First-principles data

| crystal | symmetry | case | expt. | method | remark | result |
|---|---|---|---|---|---|---|
| rock-salt TiN | Fm-3m | - | - | AM05 | without LO-TO splitting | highest phonon wavenumber at q = 0 (without LO–TO splitting) 536 cm-1 |
| CdSn5O6 | Pmm2 | - | - | PBE+D3(BJ) | - | a-axis lattice constant 3.847 Å; unit-cell parameter b 11.43 Å; c-axis length 4.672 Å; D_calc 6.481 g/cc; avg. NN distance r_NN 2.196 Å; shortest O nearest-neighbour distance 2.161 Å |
| orthorhombic BN | Fmm2, no. 42 | (010)-plane biaxial strain: +2.4% | - | rev-vdW-DF2 | - | distance from N to its farthest first-shell neighbor 1.484 Å; strain perpendicular to the (010) plane 0.156 % |
| Sr2TiNbO6 | P4/mmm | - | - | AM05 | - | density of states at the Fermi energy 0.205 states/eV per atom |
| hexagonal WNbO4 | P-6m2, no. 187 | under biaxial strain of -3% in the (0001) plane, other dimensions fixed | - | PBE+D3(BJ) | - | calculated band gap 0.00 eV |
| monoclinic Nb6C5 | - | (001)-plane biaxial strain: -1.2% | unstrained Nb6C5 (phase not stated): band gap = 0 eV (a metal, no gap) | optB88-vdW | - | calculated band gap 0.00 eV |
| hexagonal SbVTe4 | P-6m2, no. 187 | - | - | PBE+D3(BJ) | - | near-Fermi-level density of states (DOS, window half-width ≈ 0.2 eV) 0.521 states/eV per atom; spin polarisation in the vicinity of the Fermi level -26.82 %; maximum local spin moment 0.874 μB |
| Ti2SiGe | Pmmm | - | - | PBEsol | - | mean atomic volume 14.8 Å³/atom |
| trigonal Ag5MnAsO6 | P-31c, no. 163 | - | - | PBE+U | - | maximum local spin moment 4.590 μB |
| trigonal ordered Mg0.5Zn0.5O | P3m1, no. 156 | - | - | r2SCAN | doubtful: it includes the strain energy of another functional's geometry | ΔE_f -2.29 eV per atom |
| fcc Ag | - | - | shear modulus = 27 GPa, Young's modulus = 83 GPa (polycrystal, annealed, commercial purity), C11 = 124 GPa (A1, single crystal, 298 K, adiabatic), C12 = 92 GPa (fcc), C44 = 45.5 GPa (single crystal, 298 K), Poisson's ratio = 0.354 (isotropic-solid value) | GFN1-xTB (tight binding) | - | Voigt–Reuss–Hill shear modulus 21.69 GPa; Hill-averaged Young's modulus 61.17 GPa; elastic tensor component C11 131.3 GPa; elastic tensor component C12 104.0 GPa; elastic tensor component C44 29.62 GPa; Voigt-Reuss-Hill Poisson ratio ν_VRH 0.410 |
| rhombohedral InAl4P2As3 | R3m, no. 160 | - | - | PBEsol | - | CBM effective mass 0.33 mₑ |
| trigonal MoVS4 | P-3m1, no. 164 | - | - | PBE+D3(BJ) | - | mean atomic volume 16.9 Å³/atom |
| MoReS4 | - | sheet, +2% biaxial strain in its plane | - | PBE | - | avg. NN distance r_NN 2.397 Å; thickness t measured between outermost atomic centres 3.152 Å; shortest S nearest-neighbour distance 2.384 Å; distance from S to its farthest first-shell neighbor 2.472 Å |
| orthorhombic ordered Sn0.5Ge0.5C7 | Amm2, no. 38 | - | - | GFN1-xTB (tight binding) | - | softest optical mode frequency at q = 0 (negative if unstable) 180.6 cm-1 |
| monoclinic AuCu3Sn4 | C2/m, no. 12 | (001)-plane biaxial strain: -1.5% | - | PBEsol | doubtful | strain perpendicular to the (001) plane 1.342 % |
| hexagonal TiMoAlC | P-6m2, no. 187 | at a pressure of 8 GPa | - | PBEsol | - | a-axis lattice constant 2.965 Å; c-axis length 13.30 Å; D_calc 5.996 g/cc; avg. NN distance r_NN 2.238 Å; average nearest-neighbor distance at the 3-coordinate Mo site 2.087 Å |
| orthorhombic LiScSTe | Pmm2, no. 25 | (001)-plane biaxial strain: -3% | - | revTPSS | - | calculated band gap 0.00 eV |
| wurtzite GaAs | - | - | GaAs (F-43m): shear modulus = 46.6 GPa, Young's modulus = 119 GPa (single crystal), Poisson's ratio = 0.23, microindentation hardness = 720 kgf/mm², longitudinal speed of sound = 5150 m/s | GFN1-xTB (tight binding) | - | Voigt–Reuss–Hill shear modulus 30.10 GPa; Hill-averaged Young's modulus 76.54 GPa; relative energy vs. the sphalerite-type polymorph 4.44 meV atom⁻¹; Voigt-Reuss-Hill Poisson ratio ν_VRH 0.271; calculated Vickers hardness (empirical relation) 4.545 GPa; longitudinal sound speed in the polycrystalline material 4.385 km s⁻¹ |
| YCrGe2 | Cmcm | - | - | PBE | - | magnetization M 0.68 μB per atom |
| orthorhombic ordered Sn0.5Si0.5O2 | Cmmm, no. 65 | at a pressure of 8 GPa | - | HSE06 | - | calculated lowest direct bandgap 4.080 eV |
| trigonal VSi3C4 | P3m1, no. 156 | - | - | r2SCAN | - | ΔE_f -0.20 eV per atom |
| hexagonal Ti2Sn | P6_3/mmc, no. 194 | at a pressure of 7.5 GPa | Ti2Sn (hP6, P63/mmc) at ambient pressure: a = 4.65 Å | PBEsol | - | a-axis lattice constant 4.610 Å; c-axis length 5.459 Å; D_calc 7.090 g/cc; avg. NN distance r_NN 2.684 Å; shortest Ti nearest-neighbour distance 2.661 Å; distance from Ti to its farthest first-shell neighbor 2.991 Å |
| Bi5SbTe9 | - | sheet | - | PBE | - | CBM effective mass 0.09 mₑ |
| PtBi2 | P31m | - | - | PBEsol | - | near-Fermi-level density of states (DOS, window half-width ≈ 0.2 eV) 0.405 states/eV per atom |
| NiPd3 | Pm-3m | on the lattice of Al3Ni | - | PBE | - | compression modulus 178 GPa |
| FePtNi2 | Pmma | - | - | PBEsol | - | near-Fermi-level density of states (DOS, window half-width ≈ 0.2 eV) 0.749 states/eV per atom; spin polarisation in the vicinity of the Fermi level -54.78 %; maximum local spin moment 2.987 μB |
| trigonal SrLa2Sn3O9 | P-3m1, no. 164 | at a pressure of 10 GPa | - | RPBE | - | near-Fermi-level density of states (DOS, window half-width ≈ 0.4 eV) 0.450 states/eV per atom |
| L10 NiCo | P4/mmm, no. 123 | - | NiCo (Fm-3m): saturation moment per atom = 1.2 μB (extrapolated to 0 K and infinite field, magnetic induction) | WC+SOC | - | magnetization M 1.14 μB per atom |
| face-centered cubic Au | - | - | volume = 16.96 Å³/atom (diffraction) | PBE | - | mean atomic volume 18.2 Å³/atom |
| tetragonal BaCaTi2O6 | P4/mmm, no. 123 | (001)-plane biaxial strain: +0.5% | - | PBEsol | - | energy difference ΔE with respect to the unstrained lattice 0.720 meV atom⁻¹; average in-plane normal stress (+ tensile, − compressive) 1.871 GPa |
| hexagonal Mo3CrN4 | P-6m2, no. 187 | (0001)-plane biaxial strain: -1.6% | - | PBEsol | - | strain perpendicular to the (0001) plane 0.835 % |